First-principles data

According to RPBE, CsCl-type ZnAu has a cell volume per atom of 17 Å³ per atom. In the lab, it shows a volume of 16.23 Å³/atom (diffraction).